Computed values

Formula  Symmetry  System  Method  Remark  Result  lab value
Ca2BeZn3P4  C2/m  -  r2SCAN  -  volume 18.3 Å³/atom  -
WO3  Pnma  -  HSE06  -  volume 14.5 Å³/atom  WO3 (P21/c): volume 13.24 Å³/atom (diffraction)
VZnBiCaO6  P21  (001) slab  r2SCAN  may be polar  surface energy 1.06 J/m2  -
RbHf2Zr2N5  R-3m  -  r2SCAN+rVV10  -  formation energy -1.78 eV/atom  -
AlCuAu2  Fm-3m  (110) slab  the study of adsorption in HSE06 (starting from r2SCAN's structures)  -  adsorption energy of COOH by HSE06 -0.57 eV; adsorption energy of HCOO by HSE06 -1.55 eV; adsorption energy of COOH less that of HCOO by HSE06 0.98 eV  -
Sc2TeO6  P321  -  r2SCAN+rVV10  -  formation energy -2.76 eV/atom  -
Zn17Cd18RbSe35Cl  Pm  -  HSEsol  -  volume 25.4 Å³/atom  -
HgSnB2O6  R-3  -  r2SCAN+rVV10  -  net magnetic moment 0.00 μB/atom  -